According to PBEsol, Li2CaSiO4 in P3121 (+2.4% uniaxial strain along [0001], other dimensions held) has an E_strain of 3.271 meV/atom and a σ_uniaxial (tensile > 0) of 4.516 GPa.
At the LDA level, hexagonal molybdenum ditelluride (pressure: 0.5 GPa) shows a reciprocal of the direction-averaged inverse hole effective mass of 1.299 m0.
At the AM05 level, Ti2Pt2SiGe in P-4m2 shows an E_form of -0.93 eV atom⁻¹.
At the TPSS level, Ag₂TaNbO₆ in R3 (under biaxial strain of +3.6% in the (0001) plane, other dimensions fixed) shows an electron effective mass m* of 0.76 m0.
According to SevenNet-l3i5 (machine-learned potential), HfZr3O8 in I-42m has a V/N of 11.6 Å³/atom.
According to PBEsol, WRuN₂ in P6₃/mmc has a V/N of 9.9 Å³/atom.
According to r2SCAN+D3(BJ), NaSr₂LaTi₄O₁₂ in P-42m ((001) plane strained biaxially by -1.6%) has an E_strain of 6.467 meV/atom and an avg. in-plane stress (+ = tension) of -5.659 GPa.
At the PBE level, In₂GaAlO₆ in R3 (pressure: 5 GPa) shows a volume change of -2.921 %.
At the PBEsol level, hexagonal indium nitride ((10-10) plane strained biaxially by +2%) shows a c of 5.830 Å, a density of 6.752 g/cc, an avg. NN distance rNN of 2.167 Å, a minimum first-shell distance around N of 2.167 Å, a longest N–X distance (X = first-shell neighbor) of 2.187 Å and an out-of-plane strain normal to (10-10) of -1.762 %. In experiments on unstrained InN (P63mc), a = 3.53, c = 5.69 Å and the density is 6.81 g/cm³ (298 K).
At the r2SCAN level, theta-aluminum oxide (+1% [010] uniaxial strain) shows a lowest zone-center optical phonon frequency (negative if imaginary) of 202.5 cm-1.
At the PBE level, ScBi₂TiO₆ in R3 ((0001) plane strained biaxially by -1.5%) shows an E_strain of 5.005 meV/atom and an avg. in-plane stress (+ = tension) of -3.559 GPa.
According to PET-OMAD-S (machine-learned potential), Al₂NP in R3m has a VRH shear modulus G of 57.79 GPa, a Young's modulus (Voigt–Reuss–Hill average) of 148.4 GPa, an elastic stiffness c11 of 186.6 GPa, an elastic stiffness c12 of 68.30 GPa, an elastic stiffness c13 of 65.77 GPa and an elastic stiffness c33 of 270.1 GPa.
At the PBE level, vanadium nitride in P6₃/mmc ((0001) plane strained biaxially by -1%) shows a density of states within about 0.2 eV of the Fermi energy of 0.359 states/eV per atom, a mean Fermi velocity ⟨vF⟩ of 2.677 10⁵ m/s, an E_strain of 3.563 meV/atom and an avg. in-plane stress (+ = tension) of -7.412 GPa.
According to HSE06@PBE, CdI2-type tin diselenide (-1% [1-100] uniaxial strain) has a computed lowest direct bandgap of 1.569 eV. In the lab, unstrained SnSe2 (CdI2 type, P-3m1) shows a smallest direct gap of 1.62 eV (single crystal, 300 K, forbidden direct transitions, optical absorption edge).
At the PET-OMAD-S (machine-learned potential) level, GaAl₂ in P-3m1 (+1.5% [0001] uniaxial strain) shows a lowest zone-center optical phonon frequency (negative if imaginary) of 75.63 cm-1.
According to GLLB-SC, PZO in Amm2 has an electron effective mass m* of 0.41 m0.
According to PBE+D3(BJ), Al2Te3 in P-3m1 (+2.4% uniaxial strain along [11-20], other dimensions held) has a computed band gap of 0.00 eV. As measured, unstrained Al2Te3 (phase not stated) has a band gap of 2.5 eV.
According to MACE-MPA-0 (machine-learned potential), Ba2PbAs2 in Cmc21 has a VRH shear modulus G of 14.38 GPa, a Young's modulus (Voigt–Reuss–Hill average) of 37.38 GPa, a νH of 0.300, a longitudinal sound velocity vl (polycrystalline) of 2.904 km s⁻¹, a shear sound speed (polycrystalline) of 1.552 km s⁻¹ and a Debye temperature from elastic constants of 157.5 K.
According to PBEsol, La₂PbSnO₆ in R-3 ((0001) plane strained biaxially by -1%) has an a-axis length of 6.091 Å, a c of 14.65 Å, a density of 7.405 g/cc, an avg. NN distance rNN of 2.169 Å, a minimum first-shell distance around Sn of 2.079 Å and a longest Sn–X distance (X = first-shell neighbor) of 2.079 Å.
At the PET-OMat-S (machine-learned potential) level, TiTa₂Al₉ in Fmmm ((001) plane strained biaxially by +1%) shows a lowest zone-center optical phonon frequency (negative if imaginary) of 81.26 cm-1.
According to PET-OMat-S (machine-learned potential), HfTiS4 in P-4m2 (remark: without LO-TO splitting) has a highest phonon wavenumber at q = 0 (without LO–TO splitting) of 383 cm-1.
According to GLLB-SC, LiC in Immm (under biaxial strain of +2% in the (001) plane, other dimensions fixed) has an electron effective mass m* of 0.80 m0.
According to r2SCAN, a sheet of Zr2S3Se has an ionization potential of 6.47 eV.
According to r2SCAN, MgZnO₂ in Cm has a computed band gap of 2.36 eV. As measured, Mg0.5Zn0.5O (alloy) has a band gap of 4.5 eV (film, metastable solid solution).
According to PBE, In₃GaSbAs₃ in Pm ((001) plane strained biaxially by -0.75%) has a computed band gap of 0.00 eV.
At the GW (G0W0@PBE) level, CsCl-type CsBr in Pm-3m shows a computed lowest direct bandgap of 6.500 eV. Measurements on it find a band gap of 7.3 eV.
According to PBEsol, Rh2O3(II)-type indium(III) oxide (remark: doubtful: it includes the strain energy of another functional's geometry) has an E_form of -1.58 eV atom⁻¹. As measured, In2O3 (cubic, Ia-3) has a formation enthalpy of -925.79 kJ/mol (298.15 K).
According to r2SCAN+D3(BJ), barium disulfide in Cmmm has a computed band gap of 1.37 eV. Measurements on BaS2 (C2/c) find a band gap of 2.72 eV (nanostructure, diffuse reflectance).
At the HSE06 level, a 2D sheet of lead(II) oxide shows an electron affinity of 1.78 eV.
According to PBEsol, Ba2YNbO6 in Fm-3m has a VRH shear modulus G of 82.14 GPa, a Young's modulus (Voigt–Reuss–Hill average) of 208.1 GPa, an elastic stiffness c11 of 299.4 GPa, an elastic stiffness c12 of 73.06 GPa and an elastic stiffness c44 of 66.14 GPa. As measured, it has a Young's modulus of 217 GPa (nanoindentation).
According to PBEsol, Cu₂InGaO₄ in P-3m1 (+2.4% [1-100] uniaxial strain) has an a-axis length of 3.188 Å, a c of 11.50 Å, a density of 6.266 g/cc, an avg. NN distance rNN of 1.897 Å, a minimum first-shell distance around O of 1.832 Å and a longest O–X distance (X = first-shell neighbor) of 2.095 Å.
According to PBEsol, CCr2 in P-3m1 has a lowest zone-center optical phonon frequency (negative if imaginary) of 270.9 cm-1.